First-principles data

ordered SnGe1.5Si0.5N4 [Cm, #8], neutral N monovacancy (V_N) (site 6 of 6), 28-atom host supercell | TPSS | calculated width of the largest electronic gap close to EF: 1.206 eV | calculated HOMO-LUMO energy gap ΔEHL: 0.000 eV
Sr2H3I [P-3m1, #164], neutral H monovacancy (V_H) (12-fold site), 24-atom host supercell | r2SCAN+D3(BJ) | calculated width of the largest electronic gap close to EF: 1.923 eV | calculated HOMO-LUMO energy gap ΔEHL: 0.111 eV
Al2Ga5Sb7 [Imm2, #44] | HSE06 | calculated width of the largest electronic gap close to EF: 1.086 eV | calculated HOMO-LUMO energy gap ΔEHL: 1.086 eV
Sn2HfGeO8 [Imm2, #44], Bi substituting for Sn (Bi_Sn) (site 2 of 2), 16.7% Bi doping | r²SCAN | calculated width of the largest electronic gap close to EF: 0.691 eV | calculated HOMO-LUMO energy gap ΔEHL: 0.000 eV
wurtzite MgTe [P6_3mc, #186], neutral Li in an interstitial position (Li_i), 36-atom host supercell | HSE06 | calculated width of the largest electronic gap close to EF: 2.733 eV | calculated HOMO-LUMO energy gap ΔEHL: 0.000 eV | largest local spin magnetic moment μ_spin: 0.042 Bohr magnetons [lab value: undoped MgTe (β, wurtzite, P63mc): band gap = 3.49 eV (direct)]
ordered Ga0.2Al0.8N [C2/m, #12], neutral N self-interstitial (N_i), 30-atom host supercell | PBE0 | calculated width of the largest electronic gap close to EF: 2.888 eV | calculated HOMO-LUMO energy gap ΔEHL: 2.007 eV | net spin magnetic moment per cell: 0.996 Bohr magnetons | largest local spin magnetic moment μ_spin: 0.247 Bohr magnetons
ordered Sn0.5Ge0.5O2 [Cmmm, #65], neutral Ge-on-Sn antisite defect (Ge_Sn), 24-atom host supercell | HSE06@PBE | calculated width of the largest electronic gap close to EF: 2.490 eV | calculated HOMO-LUMO energy gap ΔEHL: 2.490 eV
ordered LiCuSe0.5Te0.5 [P4mm, #99], neutral Te monovacancy (V_Te), 24-atom host supercell | HSE06 | calculated width of the largest electronic gap close to EF: 1.405 eV | calculated HOMO-LUMO energy gap ΔEHL: 1.405 eV
ordered Ge0.3Si0.7 [Cm, #8] | LDA (remark: doubtful: the k-points may have missed a band edge, or a crossing of bands) | calculated width of the largest electronic gap close to EF: 0.601 eV | calculated HOMO-LUMO energy gap ΔEHL: 0.601 eV [lab value: Ge0.3Si0.7 (alloy, amorphous): optical gap = 1.5 eV (film, hydrogenated amorphous alloy)]
zinc-blende SnC | PBE0 | calculated width of the largest electronic gap close to EF: 2.328 eV | calculated HOMO-LUMO energy gap ΔEHL: 2.328 eV
Ge2CO2 [I-4m2, #119], N substituting for O (N_O), ε_biaxial = -0.5%, strain plane (001) in the ordered-cell basis, doping level 1/10 | PBE0@PBE | calculated width of the largest electronic gap close to EF: 3.232 eV | calculated HOMO-LUMO energy gap ΔEHL: 3.232 eV | net spin magnetic moment per cell: 1 Bohr magnetons | largest local spin magnetic moment μ_spin: 0.296 Bohr magnetons
ordered Ge0.125Si0.875 [C2/m, #12], neutral Si monovacancy (V_Si) (site 1 of 7), 32-atom host supercell | GFN1-xTB (tight binding) (remark: doubtful: the cell, or its vacuum, may be too small for this result) | calculated width of the largest electronic gap close to EF: 0.369 eV | calculated HOMO-LUMO energy gap ΔEHL: 0.369 eV
O3-CrKS2 | HSE06 | calculated width of the largest electronic gap close to EF: 2.356 eV | calculated HOMO-LUMO energy gap ΔEHL: 2.356 eV | largest local spin magnetic moment μ_spin: 3.158 Bohr magnetons [lab value: ordered moment = 3.04 μB (for Cr, by neutron scattering)]
Y2Te2Se, As substituting for Te (As_Te) in a sheet, 1 out of 14 | PBEsol (remark: doubtful: the moment doesn't fit the electron count, so bands are partly filled on this k-mesh) | calculated width of the largest electronic gap close to EF: 0.645 eV | calculated HOMO-LUMO energy gap ΔEHL: 0.000 eV
Hf2IrAgSn2 [R3m], Nb substituting for Hf (4-fold site), 1 in 8 | WC (remark: doubtful: the moment doesn't fit the electron count, so bands are partly filled on this k-mesh) | calculated width of the largest electronic gap close to EF: 0.741 eV | calculated HOMO-LUMO energy gap ΔEHL: 0.000 eV
LiTaO3 [Cmcm] | PBE | calculated width of the largest electronic gap close to EF: 3.665 eV | calculated HOMO-LUMO energy gap ΔEHL: 3.665 eV [lab value: LiTaO3 (R3c): band gap = 4.53 eV (powder, diffuse reflectance)]
ordered Sn0.5Si0.5O2 [Cmmm, #65], neutral Sn-on-Si antisite defect (Sn_Si), biaxial ε∥ = +1% on (001) ≡ {001}_tet, 24 atoms/cell | RPBE | calculated width of the largest electronic gap close to EF: 2.104 eV | calculated HOMO-LUMO energy gap ΔEHL: 2.104 eV
Cs2SiAsP [Ima2, #46] | PBEsol | calculated width of the largest electronic gap close to EF: 1.155 eV | calculated HOMO-LUMO energy gap ΔEHL: 1.155 eV
AlGa2P2As [P3m1, #156], Si substituting for P (Si_P) (next to 3 Al and 1 Ga), 1 out of 8 | SCAN | calculated width of the largest electronic gap close to EF: 1.196 eV | calculated HOMO-LUMO energy gap ΔEHL: 0.000 eV
Ta2BaLi2O7 [I4/mmm, #139] | PBE0 | calculated width of the largest electronic gap close to EF: 4.389 eV | calculated HOMO-LUMO energy gap ΔEHL: 4.389 eV
HfSn2S5Se [P3m1], Te substituting for Se, 1 in 4 | HSE06@PBE | calculated width of the largest electronic gap close to EF: 0.908 eV | calculated HOMO-LUMO energy gap ΔEHL: 0.908 eV
wurtzite GaN [P63mc], neutral Ga vacancy, 36-atom cell | PBEsol | calculated width of the largest electronic gap close to EF: 1.125 eV | calculated HOMO-LUMO energy gap ΔEHL: 0.043 eV [lab value: undoped GaN (2H, P63mc): band gap = 3.39 eV (300 K)]
ZrGeTe4 [Cmc2_1, #36] | HSE06 | calculated width of the largest electronic gap close to EF: 1.005 eV | calculated HOMO-LUMO energy gap ΔEHL: 1.005 eV [lab value: band gap = 0.5 eV (photoresponse onset)]
HfSiC2 [P3m1, #156], Al substituting for Si (Al_Si) (site 2 of 2), 1 out of 8 | revPBE | calculated width of the largest electronic gap close to EF: 0.899 eV | calculated HOMO-LUMO energy gap ΔEHL: 0.000 eV